Simulation summary

| formula | space group | case | functional | atomic volume [Å3/atom] | experiment |
|---|---|---|---|---|---|
| Si₃MoRu₂ | P4/mmm | - | r2SCAN | 13 | - |
| TiSi3O8 | Pmmm | - | rigid-ion Morse (force field) | 9 | - |
| YAuNi | Imma | - | HSE06 | 18 | - |
| NaScO₂ | I4₁/amd | - | r2SCAN | 11 | NaScO2 (R-3m): volume = 11.77 Å³/atom (diffraction) |
| HfTa₃P₄ | Pm3̄m | - | r²SCAN-L | 17 | - |
| 8H-SiC | P6₃mc | -3% uniaxial strain along [1-100] | r²SCAN+D3(BJ)-ATM | 10 | unstrained SiC (8-layer polytype, P63mc): volume = 10.34 Å³/atom (diffraction) |
| Ti₅Te | Cmmm | at 12 GPa | PBEsol | 16 | - |
| SiTeS | I212121 | - | LDA | 26 | - |